Calculated properties

Compound	Space group	Case	Functional	Result	experiment
La6GePb2	Amm2, orthorhombic	-	DFT (r2SCAN)	N(E) within ~0.2 eV of EF 0.800 states/eV per atom	-
CsIF	I4/mmm, tetragonal	-	hybrid DFT (HSE06)	elastic tensor component C33 50.89 GPa; elastic tensor component C44 3.78 GPa; Poisson's ratio (Hill) 0.344; longitudinal sound speed in the polycrystalline material 2.416 km s⁻¹; polycrystalline shear wave velocity 1.179 km s⁻¹; Debye temperature from elastic wave velocities 120.4 K	-
orpiment (As2S3)	P21/c	+1% biaxial strain in the (010) plane	r2SCAN+D3(BJ)	length of lattice vector a 4.323 Å; unit cell dimension b 9.565 Å; lattice parameter c 12.29 Å; ρ_calc 3.423 g cm⁻³; average nearest-neighbour interatomic distance 2.269 Å; minimum distance from S to its nearest neighbors 2.252 Å	As2S3 (monoclinic alpha (orpiment), P21/c): a = 4.263, b = 9.606, c = 12.184 Å (300 K, P21/c setting, synchrotron powder XRD, on the paper's own axes); unstrained As2S3 (orpiment, P21/c): density = 3.48 g/cm³ (specific gravity)
Ga2PSb	P3m1	-	DFT-PBEsol	compression modulus 63 GPa	-
HfTiFe3Sb2	P1, triclinic	-	hybrid DFT (HSE06)	configurational energy (R3m ordering taken as zero) 24.01 meV per atom	-
LuMn2Sn2	I4/mmm	on the lattice of LuMn2Ge2	vdW-DF2	magnetization M 0.83 μB per atom	-
La3Sc2In2N7	I4/mmm, tetragonal	-	PET-OMat-S (machine-learned potential)	lowest q = 0 optical phonon frequency ν_opt (minus sign if imaginary) -163.4 cm-1	-
Zr2ZnAl	Pmmm	-	r2SCAN+D3(BJ)-ATM+SOC	atomic volume 18.6 Å3/atom	-